{"formula": "Cu₂CsI₃", "sg": "Cmcm", "xc": "DFT-PBEsol", "volume [Å³ per atom]": 35, "experiment": "volume 34.94 Å³/atom (diffraction)"}
{"formula": "Co3RhAl4", "sg": "Im-3m", "xc": "PET-OMat-S (machine-learned potential)", "volume [Å³ per atom]": 12}
{"formula": "wurtzite aluminum phosphide", "case": "external pressure of 4 GPa", "xc": "rSCAN", "volume [Å³ per atom]": 20}
{"formula": "NiTaSi", "sg": "F-43m", "xc": "SevenNet-0 (machine-learned potential)", "volume [Å³ per atom]": 15}
{"formula": "MoWO6", "sg": "Amm2", "case": "-0.8% biaxial strain in the (001) plane", "xc": "DFT-PBEsol", "volume [Å³ per atom]": 14}
{"formula": "ordered In₀.₂₅Ga₀.₇₅Te", "sg": "P3m1", "xc": "PBE+D3(BJ)", "volume [Å³ per atom]": 31}
{"formula": "HfZrAs4", "sg": "Pmn21", "case": "-1.5% biaxial strain in the (100) plane", "xc": "revPBE", "volume [Å³ per atom]": 20}
{"formula": "Ga₂NP", "sg": "P-6m2", "xc": "DFT (LDA)", "volume [Å³ per atom]": 17}